Q: What does r2SCAN+rVV10 give for Mn16SnGe in C2/m (remark: doubtful: it includes the strain energy of another functional's geometry)?
A: The formation energy per atom is 0.4 eV per atom.

In experiments on C22H14N2 (P21/c) at ambient pressure, the volume is 9.59 Å³/atom (293 K, diffraction).
Task: estimate the r2SCAN+D3(BJ) result for monoclinic C22H14N2 in P2_1/c (at 6 gigapascals).
Answer: volume per atom 7 A^3/atom

Task: estimate the optB88-vdW result for LaIrSn2 in Cmcm (on the lattice of LaIrGa2).
Answer: density of electronic states g(E) within roughly 0.2 eV on either side of the Fermi level 0.409 states/eV per atom

Task: estimate the DFT-PBEsol result for monoclinic Y2CuAgSe4 in C2/m (C2/m atomic arrangement with 0% mixed pairs).
Answer: volume per atom 24 A^3/atom